Q: What does DFT-PBEsol give for ordered Ga₀.₅Al₀.₅As (space group Cm) (ε_biax = +0.8% in the (100) plane)?
A: The hole effective mass mh* harmonically averaged over directions is 0.175 m0, the ΔE vs. the undeformed cell is 1.439 meV atom⁻¹ and the half-trace of the in-plane stress tensor (compression negative) is 1.262 GPa.

Q: What does DFT-PBEsol give for RhCo₃ (space group P6̄m2)?
A: The volume per atom is 11 Å³ per atom.

Task: estimate the DFT-PBE result for Lu₂CoRu₅B₄ (space group Cmmm) (ε_biax = -1% in the (010) plane).
Answer: calculated energy band gap 0.0 eV

Q: What does DFT-PBE give for ZrGeO₄ (space group Cmmm)?
A: The incompressibility is 198 GPa.
Experiment gives ZrGeO4 (I41/a) a bulk modulus of 238 GPa.

Q: What does DFT-PBE give for PdPtNi₂ (space group P4mm)?
A: The volume per atom is 13 Å³ per atom.

Q: What does DFT-PBE give for Sc2Ni4Al3C3 (space group Cmcm)?
A: The magnetization M is 0.0 μB/atom.

Task: estimate the PBE+D3(BJ) result for In₂O₂Te (space group I4/mmm).
Answer: density of states within about 0.2 eV of the Fermi energy 0.205 states/eV per atom

Task: estimate the DFT-PBE result for TaWMo2P4 (space group Cm) (+2% biaxial strain in the (100) plane).
Answer: maximum distance from Mo to its first-shell neighbors 2.573 angstrom and lattice strain perpendicular to the (100) planes -1.039 %

Task: estimate the DFT (LDA) result for ZnAl₂O₄ spinel (remark: without LO-TO splitting).
Answer: ω_max(Γ) 781 cm-1
As measured, it has a highest zone-centre phonon of 758 cm⁻¹ (single crystal, Raman).

Q: What does DFT-PBEsol give for ordered Hf₀.₅Zr₀.₂₅Ti₀.₂₅O₂ (space group I4̄2m) (+1% [110] uniaxial strain)?
A: The volume per atom is 11 Å³ per atom.

Task: estimate the PET-MAD-S 1.6 (machine-learned potential) result for MoPdGe (space group P4/nmm).
Answer: volume per atom 16 Å³ per atom

Task: estimate the DFT-PBEsol result for Au4InAg (space group R3) (+1% biaxial strain in the (0001) plane).
Answer: unit cell dimension a 5.094 angstrom, c 14.26 angstrom, ρ 15.71 g/cc, average nearest-neighbor distance ⟨dNN⟩ 2.910 angstrom, min. In–1NN distance 2.915 angstrom and maximum distance from In to its first-shell neighbors 2.941 angstrom